First-principles data

When SnTaSe2Te2 (space group Cm, #8) is calculated with PBE+D3(BJ), the volume is 25.6 Å³/atom.

When 3C-elemental silver is calculated with DFT-LDA, the volume is 16.0 Å³/atom. Measurements on it find a volume of 17.06 Å³/atom (diffraction).

When Re3Co3Pt2 (space group Amm2, #38) is calculated with WC, the magnetic moment is 0.55 μB/atom.

We ran SevenNet-l3i5+D3(BJ) (machine-learned potential) on t-tellurium (under 1.5 GPa pressure) (remark: doubtful: this method may have relaxed the cell to another structure than the given one) and found that its volume is 30.2 Å³/atom. Experimentally, Te (P3221) at ambient pressure has a volume of 33.77 Å³/atom (diffraction).

When ordered In0.5Al1.5O3 (space group R3, #146) ((0001) biaxial strain, ε = +1.6%) is calculated with DFT (PBEsol) (remark: doubtful), the hole mass (harmonic mean over directions) is 2.788 m_e.

When niobia (space group Pmmn, #59) is calculated with DFT (PBEsol), the formation energy is -2.76 eV/atom. As measured, Nb2O5 (phase not stated) has a formation enthalpy of -1905.8 kJ/mol.

We ran DFT (PBEsol) on Ag3Zn3Pb2 (space group Pmm2, #25) (remark: doubtful: it includes the strain energy of another functional's geometry) and found that its formation energy is 0.09 eV/atom.

We ran HSE06@PBE on Cs3KAg2Sb2 (space group Pm, #6) (+3% equibiaxial strain in (001), other strain components zero) and found that its computed smallest direct gap is 1.494 eV.

When ordered AlAs0.5P0.5 (space group R3m, #160) is calculated with DFT (PBE), the hole mass (harmonic mean over directions) is 0.285 m_e.

When murdochite-type Ni6MnO8 (space group Fm-3m, #225) (uniaxially strained by -0.5% along [110]) is calculated with MACE-MPA-0 (machine-learned potential) (remark: not the ground state), the volume is 10.1 Å³/atom. In experiments on unstrained Ni6MnO8 (Fm-3m), the volume is 9.60 Å³/atom (diffraction).

When rocksalt zinc telluride (space group Fm-3m, #225) is calculated with revPBE, the density of states within about 0.2 eV of the Fermi level is 0.470 states/eV per atom and the mean Fermi velocity is 5.601 10⁵ m/s.

We ran r2SCAN meta-GGA on Mo2Pt2Cu (space group I4mm, #107) and found that its density of states within about 0.2 eV of the Fermi level is 0.527 states/eV per atom.

When Ti2SiGe (space group C2/m) (+2% biaxial strain in the (001) plane) is calculated with revPBE (remark: doubtful), the mean Fermi velocity is 3.627 10⁵ m/s.

When Ta2TiVC4 (space group Pmmm, #47) is calculated with PET-OMat-S (machine-learned potential), the shear modulus (Hill average) is 180.8 GPa and the Young's modulus (Hill average) is 447.5 GPa.

When Ga3AlP2As2 (space group I212121) is calculated with DFT (PBE), the volume is 22.2 Å³/atom.

When TaMo (space group Pm-3m) is calculated with DFT (PBEsol) (remark: doubtful), the mean Fermi velocity is 8.017 10⁵ m/s.

We ran r2SCAN meta-GGA on NaLaHf2S6 (space group Amm2, #38) and found that its electron effective mass is 0.48 m_e.

When ZnSiN2 (space group R3m) is calculated with DFT (PBE) (remark: without LO-TO splitting), the highest zone-center phonon is 985 cm-1.

When SnSi5C6 (space group C2) (+2.4% biaxial strain in the (100) plane) is calculated with GFN1-xTB (tight binding), the volume is 12.0 Å³/atom.

When AlCu2InO4 (space group P-3m1, #164) ((0001) biaxial strain, ε = -0.8%) is calculated with HSE06 hybrid DFT, the computed smallest direct gap is 3.370 eV.

We ran LAK on ScGaAl2N4 (space group P-42m, #111) and found that its electron effective mass is 0.48 m_e.

We ran DFT (PBEsol) on titanium(II) sulfide (space group P-6m2, #187) and found that its formation energy is -1.64 eV/atom. In the lab, TiS (P63/mmc) shows a formation enthalpy of -65 kcal/mol (298 K).

When Al3BP2As2 (space group Pmm2, #25) is calculated with SevenNet-0 (machine-learned potential), the volume is 19.4 Å³/atom.

When CdPb2Te3 (space group C2, #5) is calculated with AM05, the hole mass (harmonic mean over directions) is 0.276 m_e.